Calculated properties

As measured, unstrained Bi2O2Se (I4/mmm) has a volume of 18.49 Å³/atom (diffraction). Bi2O2Se [I4/mmm, no. 139] (+2.25% equibiaxial strain in (001)) was studied in PBE+D4, where its volume per atom equals 19.1 Å³/atom.
InAlSb2 [P-4m2, no. 115] (-1.5% equibiaxial strain in (001)) was studied in DFT-LDA, where its volume per atom equals 30.8 Å³/atom.
Within EAM (force field), L10 TiAl (-1.5% equibiaxial strain in (001)) is found to have a volume per atom of 16.5 Å³/atom.
Experiment gives unstrained Na2Te (Fm-3m) a volume of 32.42 Å³/atom (diffraction). Within PET-OMat-S (machine-learned potential), Na2Te [Fm-3m] (-1.6% uniaxial strain along [110]) is found to have a volume per atom of 32.7 Å³/atom.
Within DFT-LDA, Cs2GeH6 [Fm-3m] is found to have a volume per atom of 15.6 Å³/atom.
Within GGA-PBE, VZrTiN3 [I4mm, no. 107] is found to have a volume per atom of 10.4 Å³/atom.
Experiment gives RhTe (P63/mmc) a volume of 19.51 Å³/atom (diffraction). NiAs-type RhTe was studied in PET-OMAD-S (machine-learned potential), where its volume per atom equals 19.7 Å³/atom.
HfNb3N4 [P-6m2, no. 187] was studied in GGA-PBEsol, where its volume per atom equals 10.7 Å³/atom.
Within GGA-PBEsol, LaAu2B2 [I4/mmm, no. 139] is found to have a volume per atom of 15.5 Å³/atom.
Within MACE-MPA-0 (machine-learned potential), L12 HfAl3 is found to have a volume per atom of 16.9 Å³/atom.
Measurements on unstrained Os (P63/mmc) find a volume of 13.98 Å³/atom (diffraction). Within optB86b-vdW, hexagonal close-packed Os (+1.6% equibiaxial strain in (0001)) is found to have a volume per atom of 14.5 Å³/atom.
Within GGA-PBEsol, InGaNAs [P3m1, no. 156] is found to have a volume per atom of 18.6 Å³/atom.
TaRe2 [P-3m1] was studied in GGA-PBE, where its volume per atom equals 16.0 Å³/atom.
Experiment gives Ti (P63/mmc) a volume of 17.66 Å³/atom (diffraction). Within r²SCAN, face-centered cubic Ti is found to have a volume per atom of 17.4 Å³/atom.
As measured, ZrO2 (P21/c) has a volume of 11.73 Å³/atom (298 K, diffraction). Within GGA-PBEsol, monoclinic ZrO2 [P2_1/c, no. 14] is found to have a volume per atom of 11.6 Å³/atom.
Experiment gives unstrained BP (F-43m) a volume of 11.68 Å³/atom (diffraction). wurtzite BP [P63mc] (-2.4% biaxial strain in the (11-20) plane) was studied in rSCAN, where its volume per atom equals 11.1 Å³/atom.
Within GGA-PBEsol, half-Heusler ScNiSb [F-43m, no. 216] is found to have a volume per atom of 18.3 Å³/atom.
Within PET-OMAD-S (machine-learned potential), LiYS2 [R-3m, no. 166] is found to have a volume per atom of 19.6 Å³/atom.
Experiment gives unstrained MgAu (Pm-3m) a volume of 17.48 Å³/atom (diffraction). B2 MgAu [Pm-3m, no. 221] (uniaxial strain ∥ [001]: -2.4%) was studied in EAM (force field), where its volume per atom equals 19.1 Å³/atom.
Experimentally, unstrained Si (Fd-3m) has a volume of 20.02 Å³/atom (300 K, diffraction). hexagonal diamond Si [P63/mmc] (+0.8% uniaxial strain along [11-20]) was studied in GGA-PBE, where its volume per atom equals 20.6 Å³/atom.
Measurements on CdSe (P63mc) find a volume of 28.05 Å³/atom (diffraction). wurtzite CdSe was studied in Stillinger-Weber (force field), where its volume per atom equals 27.7 Å³/atom.
In experiments on CdTe (F-43m), the volume is 34.01 Å³/atom (diffraction). zinc-blende CdTe [F-43m] was studied in GGA-PBE, where its volume per atom equals 36.3 Å³/atom.
MgZn2O3 [I4/mmm, no. 139] was studied in rigid-ion Morse (force field), where its volume per atom equals 9.2 Å³/atom.
Within GGA-PBEsol, B2AsSb [P-4m2, no. 115] (+1.2% equibiaxial strain in (001)) is found to have a volume per atom of 15.9 Å³/atom.
When TaV2 (Fd-3m) is measured, the volume is 15.29 Å³/atom (diffraction). C15 TaV2 was studied in DFT-LDA, where its volume per atom equals 14.3 Å³/atom.
Within PET-OMAD-S (machine-learned potential), Co2ZrSi2 [Fmmm, no. 69] is found to have a volume per atom of 13.1 Å³/atom.
Within GGA-PBE, cubic Mg2Ge is found to have a volume per atom of 22.0 Å³/atom.
When unstrained BAs (F-43m) is measured, the volume is 13.63 Å³/atom (diffraction). c-BAs (+2.4% equibiaxial strain in (001)) was studied in r²SCAN, where its volume per atom equals 14.2 Å³/atom.
Al4PAs3 [I-42m, no. 121] was studied in GGA-PBE, where its volume per atom equals 22.9 Å³/atom.
When unstrained Ti2Pd (I4/mmm) is measured, the volume is 16.00 Å³/atom (diffraction). Within r²SCAN, MoSi2-type Ti2Pd [I4/mmm] (+1.5% biaxial strain in the (001) plane) is found to have a volume per atom of 16.1 Å³/atom.
When YC2 (I4/mmm) is measured, the volume is 13.95 Å³/atom (diffraction). tetragonal YC2 [I4/mmm] was studied in GGA-PBE, where its volume per atom equals 14.0 Å³/atom.
Experiment gives unstrained InP (F-43m) a volume of 25.03 Å³/atom (diffraction). InP (+0.75% equibiaxial strain in (111)) was studied in PET-OMAD-S (machine-learned potential), where its volume per atom equals 25.7 Å³/atom.